As measured, unstrained Bi4Se3 (R-3m) has a volume of 30.08 Å³/atom (diffraction).
Task: estimate the PET-MAD-S 1.6+D3(BJ) (machine-learned potential) result for laitakarite (Bi4Se3) (uniaxial strain ε = +1.2% along [11-20]).
Answer: V/N 30.8 Å³/atom

In the lab, SrAg2 (Imma) shows a volume of 25.57 Å³/atom (diffraction).
Q: What does HSE06 give for SrAg2 (space group P6/mmm)?
A: The V/N is 27.5 Å³/atom.

Task: estimate the r2SCAN+D3(BJ) result for CH3SiNO (space group Pnma) (+1% biaxial strain in the (001) plane).
Answer: V/N 12.3 Å³/atom

Q: What does PET-OMAD-S (machine-learned potential) give for Sr3Ca5Ni2S12 (space group R32, no. 155) ((11-20) biaxial strain, ε = -0.8%)?
A: The V/N is 20.9 Å³/atom.

Q: What does r²SCAN give for CrFe3Se4 (space group P-43m, no. 215) (remark: doubtful)?
A: The V/N is 23.1 Å³/atom.

Task: estimate the PBEsol result for Al3B4P5As2 (space group Imm2, no. 44).
Answer: V/N 15.6 Å³/atom

In experiments on PbSiO3 (P2/c), the volume is 14.93 Å³/atom (diffraction).
Q: What does GAM give for PbSiO3 (space group Pm-3m, no. 221)?
A: The V/N is 10.7 Å³/atom.

Task: estimate the r²SCAN result for HfPd2Cu (space group Pmmn, no. 59).
Answer: V/N 15.3 Å³/atom

When unstrained Cs2TeBr6 (Fm-3m) is measured, the volume is 35.71 Å³/atom (diffraction).
Q: What does PBEsol give for vacancy-ordered double perovskite Cs2TeBr6 (space group Fm-3m, no. 225) (uniaxial strain ε = -0.75% along [001])?
A: The V/N is 35.6 Å³/atom.

Task: estimate the r²SCAN result for Cd3SnPb2As3Sb3 (space group Cm, no. 8).
Answer: V/N 32.5 Å³/atom

Q: What does rev-vdW-DF2 give for YPd2Al3 (space group P6/mmm)?
A: The V/N is 17.5 Å³/atom.

Q: What does rev-vdW-DF2 give for 1T-HfSe2 (space group P-3m1, no. 164) (uniaxial strain ε = +3% along [0001])?
A: The V/N is 25.5 Å³/atom.

Experiment gives C7H5IO2 (P21) a volume of 11.98 Å³/atom (153 K, diffraction).
Task: estimate the rVV10 result for C7H5IO2 (space group P21).
Answer: V/N 11.7 Å³/atom

Task: estimate the PET-OMat-S (machine-learned potential) result for TbPtBi (space group F-43m, no. 216).
Answer: V/N 25.8 Å³/atom

Q: What does MACE-MPA-0 (machine-learned potential) give for Mn5PdCo6 (space group Cmmm, no. 65)?
A: The V/N is 12.1 Å³/atom.

Measurements on Mg2Pb (Fm-3m) find a volume of 26.62 Å³/atom (diffraction).
Q: What does LDA give for antifluorite Mg2Pb?
A: The V/N is 26.1 Å³/atom.

Q: What does r2SCAN+D3(BJ) give for C8H5FN2O6 (space group P-1, no. 2)?
A: The V/N is 10.2 Å³/atom.

Task: estimate the MACE-MPA-0 (machine-learned potential) result for Hf3ZrO8 (space group P-4m2).
Answer: V/N 11.4 Å³/atom

Task: estimate the PET-OMat-S (machine-learned potential) result for Cr2TiTe2Se2 (space group Cm) (-1.5% uniaxial strain along [100]).
Answer: V/N 22.2 Å³/atom

Task: estimate the SevenNet-l3i5 (machine-learned potential) result for In4SiS4 (space group Cc, no. 9) (uniaxial strain ε = -2% along [010]).
Answer: V/N 26.9 Å³/atom

Q: What does PBEsol+SOC give for TlBi2 (space group P6/mmm, no. 191)?
A: The V/N is 31.0 Å³/atom.

Task: estimate the SevenNet-0 (machine-learned potential) result for SrRuNi3O8 (space group R-3m, no. 166).
Answer: V/N 13.5 Å³/atom

Task: estimate the r²SCAN result for Ru2Hf2C3 (space group C2/m).
Answer: V/N 12.4 Å³/atom

Task: estimate the MACE-MPA-0 (machine-learned potential) result for Bi2Si2O7 (space group Fd-3m, no. 227).
Answer: V/N 11.2 Å³/atom

Task: estimate the LDA result for Cr3Ni (space group Pm-3n).
Answer: V/N 10.7 Å³/atom

Task: estimate the PET-OMat-S (machine-learned potential) result for PdAu2In2 (space group P-3m1, no. 164).
Answer: V/N 21.3 Å³/atom

Task: estimate the PBEsol result for Cu2Ge (space group Fm-3m).
Answer: V/N 14.5 Å³/atom

Task: estimate the PET-OMAD-S (machine-learned potential) result for Ta4W5 (space group P-3m1, no. 164).
Answer: V/N 16.5 Å³/atom

Q: What does r²SCAN give for KRbSe2O8F2 (space group P1, no. 1) ((010) biaxial strain, ε = -1%)?
A: The V/N is 16.2 Å³/atom.

Q: What does r²SCAN give for Rh4CoAl5 (space group P4/mmm)?
A: The V/N is 12.9 Å³/atom.

Task: estimate the MACE-MPA-0 (machine-learned potential) result for FeCo3Si2 (space group C2/m) (at 2.5 GPa) (remark: doubtful).
Answer: V/N 10.8 Å³/atom

Task: estimate the HSE06 result for MgPbSnTe3 (space group P3m1, no. 156) (uniaxial strain ε = +3% along [0001]).
Answer: V/N 31.3 Å³/atom